First-principles data

With PBEsol, we obtain for a (010)-oriented monoclinic Ga3Al2As2Sb3 surface (Cm) (4.2 Å slab) an electron affinity (EA) of 3.78 eV.

With PBE+D3, we obtain for a neutral Ga-site vacancy (site 6 of 6) in monoclinic Ga3Se2S (Cm) (36-atom host supercell) a calculated largest energy gap near the Fermi level of 1.282 eV and a calculated HOMO-LUMO energy gap ΔE_HL of 0.000 eV.

Calculations on monoclinic Ni3Ga2Sb2 (C2/m) with PBE yield a ΔH_f of -0.24 eV/atom.

Calculations on the (10-11) surface of GeSb2Te4 (R-3m) (11.0 Å film) with PBEsol (remark: doubtful) yield a DOS within ~0.2 eV of E_F of 0.222 states/eV per atom.

Calculations on a free-standing 2D crystal of monoclinic SnGeS2Se2 (Pm) (1-layer) with r²SCAN+rVV10 (remark: doubtful) yield an ionization potential (IP) of 6.09 eV.

Calculations on a (100)-oriented monoclinic Mg5ZnO6 surface (C2/m) (4.5 Å slab) with PBE yield an electron affinity (EA) of 3.36 eV.

Calculations on Ir3Ru (Imm2) with PET-OMAD-S (machine-learned potential) yield a ΔH_f of 0.02 eV/atom.

With PBEsol, we obtain for S incorporated on the N sublattice (site 1 of 3) in monoclinic In3GaN3As (Cm) (ε_biaxial = +1%, strain plane (11-20) in the ordered-cell basis, S doping level 8.33%) a cell length a of 6.245 Å, a b lattice parameter of 3.654 Å, a lattice constant c of 12.43 Å, a mean dopant-site bond length (CN = 4) of 2.499 Å and a change in average atomic volume of 3.653 %.

With PBE, we obtain for ilmenite-type zinc metasilicate an elastic stiffness coefficient c44 of 20.10 GPa and a ν_H of 0.352.

Calculations on Sn incorporated on the Mg sublattice in akimotoite (magnesium metasilicate) (substitution level 1/14) with LDA yield an energy of substitution of 6.62 eV.

Calculations on a (010)-oriented monoclinic NiCuAl surface (Cm) (6.8 Å slab) with r2SCAN (remark: doubtful: it includes the strain energy of another functional's geometry) yield a surface energy σ of 1.95 J/m2.

Experiment gives GaSe (P63mc) a band gap of 3.0 eV (film, 2 layers, 77 K, scanning tunnelling spectroscopy). With HSE06+D3(BJ), we obtain for a free-standing 2D crystal of delta-gallium selenide (P6_3mc) (2L) a calculated E_gap of 2.34 eV.

With rev-vdW-DF2, we obtain for Cl incorporated on the Se sublattice (next to 6 Pb) in cubic SnPb3Se4 (Pm-3m) (6.25% Cl substitution) a calculated HOMO-LUMO energy gap ΔE_HL of 0.000 eV.

Calculations on a neutral K interstitial in K2HCl (R-3m) (28-atom cell) with PBE yield a maximum change in position of a host atom of 0.621 Å.

Calculations on O substituting for N in rock-salt TiN (Fm-3m) (6.25% O) with PBE yield a DOS within ~0.4 eV of E_F of 0.421 states/eV per atom.

Calculations on α-diplatinum silicide with PBEsol yield a DOS within ~0.2 eV of E_F of 0.248 states/eV per atom and a ⟨v_F⟩ of 10.52 10⁵ m/s.

Calculations on rhombohedral PdPtSTe (R3m) with r²SCAN+D3(BJ) yield a cell length a of 3.802 Å, a lattice constant c of 18.96 Å, a mass density of 9.679 g/cm^3, a mean nearest-neighbour (NN) spacing of 2.470 Å and an average interlayer distance d of 6.320 Å.

Calculations on a (100)-oriented tetragonal TaSiAs surface (P4/nmm) (3.5 Å slab) with LDA yield a WF of 5.03 eV.

Calculations on a (010)-oriented orthorhombic WSiGe surface (Cmmm) (11.9 Å slab) with LDA yield a DOS within ~0.2 eV of E_F of 0.449 states/eV per atom.

With MACE-MPA-0 (machine-learned potential), we obtain for cubic Ca2HfGeO6 (Fm-3m) a bulk modulus K of 171 GPa.

When Ga2AlN3 (alloy, P63mc) is measured, the band gap is 4.09 eV (film, photoluminescence peak). With HSE06@PBE, we obtain for trigonal Ga2AlN3 (P3m1) a calculated largest energy gap near the Fermi level of 3.438 eV and a calculated HOMO-LUMO energy gap ΔE_HL of 3.438 eV.

Calculations on C incorporated on the N sublattice (site 2 of 2) in orthorhombic AlSc2N3 (Immm) (6.67% C substitution) with PBE (remark: doubtful) yield a total spin magnetic moment of the cell of 0.407 μ_B and a largest on-site spin moment of 0.108 μ_B.

With MACE-MPA-0 (machine-learned potential), we obtain for tetragonal Ba2Pb2Zr3NbO12 (I4mm) a ΔH_f of -2.86 eV/atom.

With LDA, we obtain for a (0001)-oriented bismuth-I surface (3.8 Å slab) an ionization potential (IP) of 4.92 eV.